Calculated properties

Compound, Space group, Case, Functional, Average volume per atom [Å^3/atom], experiment
eta-Sn4Au, Ccce, (010) in-plane biaxial strain of +1.6%, PET-OMAD-S (machine-learned potential), 25.1, unstrained Sn4Au (Aea2): volume 24.84 Å³/atom (diffraction)